C3 Hf2 N1 Ta2 (Pmmm, orthorhombic), neutral C-on-N antisite, 32-atom cell; HSE06 hybrid DFT; density of states within about 0.4 eV of the Fermi level 0.183 states/eV per atom
ordered Sn₀.₅Ge₀.₂₅Si₀.₂₅ (I4̄2d, tetragonal), neutral vacancy on the Ge sublattice, 32-atom cell; r2SCAN meta-GGA; mean outward shift of the defect site's first shell of neighbours -0.264 Å; largest shift of a host atom 0.282 Å
Ag3 Pt1 (Pm3̄m, cubic), Co replacing Pt, 1 in 8; r²SCAN+rVV10; density of states within about 0.4 eV of the Fermi level 0.283 states/eV per atom; spin polarisation near the Fermi level -6.46 %; net spin moment of the cell 1.94 μB; largest spin moment on one atom 2.043 μB
Rb6 Se5 Te1 (P31m, trigonal); GGA-PBEsol; calculated band gap 0.6 eV
Fe1 Mn1 Ti2 (Fm3̄m, cubic), (110) slab, 6.2 Å film; GGA-PBEsol; density of states within about 0.2 eV of the Fermi level 1.079 states/eV per atom; spin polarisation near the Fermi level -41.52 %; largest spin moment on one atom 2.163 μB
Ba1 Ir1 Rh1 Sn2 (I4̄m2, tetragonal), (100) slab, 4.4 Å film; r2SCAN meta-GGA; mean distance to the nearest neighbour 2.733 Å; distance between the film's outermost nuclei 3.518 Å; shortest distance between two atoms 2.621 Å
ordered Mg₀.₂₅Cd₀.₇₅S₀.₅Te₀.₅ (Cm, monoclinic); HSE06 hybrid DFT; lattice constant a 14.44 Å; lattice constant b 4.370 Å; lattice constant c 7.560 Å; density 4.826 g/cm³; mean distance to the nearest neighbour 2.593 Å; β of the conventional cell 100.8 °
YAgS2 (P-421m); r2SCAN meta-GGA; volume 22 Å³/atom
Ba4Ta2O9 (P63/m), Rb substituting for Ba (site 3 of 3), 1 in 8; PBE0; calculated widest gap near the Fermi level 4.560 eV; net spin moment of the cell 1 μB; largest spin moment on one atom 0.269 μB
ordered BeSn₀.₅Si₀.₅Sb₁.₅As₀.₅ (P1, triclinic); HSE06 hybrid DFT; hole mass (harmonic mean over directions) 0.170 m_e; energy of mixing from Be2SnSiAs4 and Be2SnSiSb4 in the I-4 structure 16.96 meV/atom
Mo2 Ta3 (I4/mmm, tetragonal), (110) slab, 6.8 Å film; r2SCAN meta-GGA; surface energy 2.8 J/m2
Nb₂GaC MAX phase, N replacing C, 1 in 8; r2SCAN meta-GGA; substitution energy -0.7 eV
ordered Sc₀.₅Ga₀.₂₅Al₀.₂₅N (C2/m, monoclinic), neutral vacancy on the N sublattice (next to 2 Al, 1 Ga and 3 Sc), 32-atom cell, from the pure elements; GGA-PBEsol; formation energy 3.6 eV
Ni3Ga2Al (P4/mmm), (110) surface, 6.1 Å film; HSE06 hybrid DFT; calculated band gap 0.0 eV
Mo2 S10 Sn2 W1 (P1, triclinic), neutral vacancy on the S sublattice (site 3 of 6), 30-atom cell, from the pure elements; r²SCAN+rVV10; formation energy 1.5 eV
Al2 N8 Sn3 Zn3 (P4̄, tetragonal), Sc replacing Al (site 2 of 2), 1 in 4; r²SCANh; calculated widest gap near the Fermi level 1.820 eV; calculated gap between filled and empty levels 1.820 eV
C6 Nb2 Sc3 Ta1 (C2/m, monoclinic); r²SCAN+SOC (remark: doubtful: it includes the strain energy of another functional's geometry); formation energy -0.8 eV/atom
Ca1 Ge2 Pd4 (P4₂/mnm, tetragonal); PET-OMat-S (machine-learned potential); lowest optical phonon at the zone centre (negative if imaginary) 72.09 cm⁻¹
Pd2 Sn1 Ti2 (R3̄m, rhombohedral), (0001) slab, 4.7 Å film; r²SCAN+SOC; density of states within about 0.2 eV of the Fermi level 0.587 states/eV per atom; largest spin moment on one atom 0.594 μB; largest orbital moment on one atom, in size 0.016 μB
Mg1 O3 Zn2 (Cc, monoclinic), F replacing O (site 1 of 3), 1 in 18; HSE06 hybrid DFT; calculated widest gap near the Fermi level 2.931 eV; calculated gap between filled and empty levels 0.000 eV [observed: Mg1 O3 Zn2 (alloy, P63mc): band gap 3.99 eV (film, optical transmission)]
Mn3Fe (I4/mmm), (100) surface, 7.0 Å film; GGA-PBEsol (remark: doubtful); surface energy 3.4 J/m2
Al1 Ba3 O9 Sn2 (P3̄m1, trigonal), neutral interstitial Al, 30-atom cell; r2SCAN meta-GGA; largest shift of a host atom 1.128 Å
fcc Au, Li substitutional, 1 in 27; HSE06 hybrid DFT (remark: doubtful); density of states within about 0.4 eV of the Fermi level 0.246 states/eV per atom
Ca3 Ga1 N1 (Pm3̄m, cubic), O replacing N, 1 in 7; GGA-PBEsol (remark: doubtful: the average over energy may be far from the value at the Fermi level itself, and can even change the other way); density of states within about 0.4 eV of the Fermi level 0.684 states/eV per atom